How well do first-principles methods describe TiAl3-type NbGa3?

Lattice constant a
- calculated, DFT-r2SCAN: 3.791 Å
- calculated, DFT-PBE: 3.825 Å
- calculated, DFT-PBEsol: 3.773 Å
- lab: 3.79 Å (D022)
- lab: 3.793 Å (293 K, diffraction)
- lab: 3.803 Å
- lab: 3.78 Å (D022)

Volume
- calculated, DFT-r2SCAN: 15.67 Å³/atom
- calculated, PET-OMAD-S (machine-learned potential): 15.45 Å³/atom
- calculated, DFT-PBE: 16.11 Å³/atom
- calculated, DFT-HSE06: 15.69 Å³/atom
- calculated, OFR2: 15.41 Å³/atom
- calculated, DFT-PBEsol: 15.44 Å³/atom
- calculated, PBE+rVV10L: 15.9 Å³/atom
- calculated, DFT (LDA): 15.09 Å³/atom
- calculated, HSEsol: 15.29 Å³/atom
- calculated, MACE-MPA-0 (machine-learned potential): 15.77 Å³/atom
- calculated, vdW-DF-cx: 15.6 Å³/atom
- calculated, r²SCAN+rVV10: 15.52 Å³/atom
- calculated, PET-MAD-S 1.6 (machine-learned potential): 15.66 Å³/atom
- calculated, PW91: 16.12 Å³/atom
- lab: 15.69 Å³/atom (diffraction)
- lab: 15.65 Å³/atom (293 K, diffraction)

Lattice constant c
- calculated, DFT-PBE: 8.796 Å
- calculated, DFT-r2SCAN: 8.721 Å
- calculated, DFT-PBEsol: 8.677 Å
- lab: 8.73 Å (TiAl3 type)
- lab: 8.705 Å (293 K, diffraction)
- lab: 8.731 Å (D022)
- lab: 8.74 Å (TiAl3 type)